Formula, Space group, Functional, Remark, Result, observed
Mg5Ag4Na6Si5O20, "Pc, no. 7", DFT-HSE06, -, theoretical Eg^dir 3.46 eV, -
Au2Ca3Se2, "P-3m1, no. 164", DFT-r2SCAN, -, theoretical Eg^dir 1.24 eV; theoretical electronic band gap Eg with SOC included 0.69 eV, -
Mg3TeO6, R-3, DFT-HSE06, -, theoretical Eg^dir 5.34 eV, -
PbZnF6, R-3, DFT-HSE06, -, theoretical Eg^dir 4.13 eV; theoretical electronic band gap Eg with SOC included 4.14 eV, -
ordered Cd0.25Zn0.75Te, "I-42m, no. 121", DFT-HSE06, -, theoretical Eg^dir 1.99 eV; theoretical electronic band gap Eg with SOC included 1.69 eV, -
VCuCs2S4, "Fddd, no. 70", DFT-HSE06, -, theoretical Eg^dir 2.63 eV; theoretical electronic band gap Eg with SOC included 2.29 eV, -
AgI, F-43m, DFT-HSE06, -, theoretical Eg^dir 2.50 eV, band gap = 2.8 eV (zincblende)
La2N2S, "C2/c, no. 15", DFT-HSE06, -, theoretical Eg^dir 1.37 eV, -
ordered Ba0.25Sr0.75Te, "Pm-3m, no. 221", DFT-HSE06, -, theoretical Eg^dir 2.43 eV; theoretical electronic band gap Eg with SOC included 2.13 eV; ρ_calc 4.81 g/cc; energy relative to competing phases 18 meV per atom, -
Al3YSe6, "P-31c, no. 163", DFT-HSE06, -, theoretical Eg^dir 3.71 eV, -
BaLa2ZnO5, I4/mcm, DFT-HSE06, -, theoretical Eg^dir 4.93 eV; theoretical electronic band gap Eg with SOC included 4.61 eV, "optical gap = 4.7 eV (roughly, from a Tauc plot for an indirect gap, at an unstated temperature, by diffuse reflectance, on a powder)"
Ac2O2S, P-3m1, DFT-r2SCAN, -, theoretical Eg^dir 3.56 eV, -
CuNiVO4, Cmcm, DFT-HSE06, -, theoretical Eg^dir 2.82 eV, -
Pr7Hf3H3Se15, P63/m, DFT-HSE06, 4f levels left out, theoretical Eg^dir 0.73 eV, -
Mg11As4Se5, "R-3m, no. 166", DFT-HSE06, -, theoretical Eg^dir 2.15 eV; theoretical electronic band gap Eg with SOC included 1.60 eV, -
ordered Cd0.5Zn0.5Te0.5Se0.5, "R3m, no. 160", HSE06+D3, -, theoretical Eg^dir 1.72 eV; theoretical electronic band gap Eg with SOC included 1.45 eV; ρ_calc 5.78 g/cc; energy relative to competing phases 32 meV per atom, -